Computed values

r2SCAN predicts that Al₂CaSi₂ (#164) has a volume of 21.0 Å³/atom. As measured, it has a volume of 21.11 Å³/atom (diffraction).
r2SCAN gives BCaPd₃ (#221) a volume of 15.6 Å³/atom.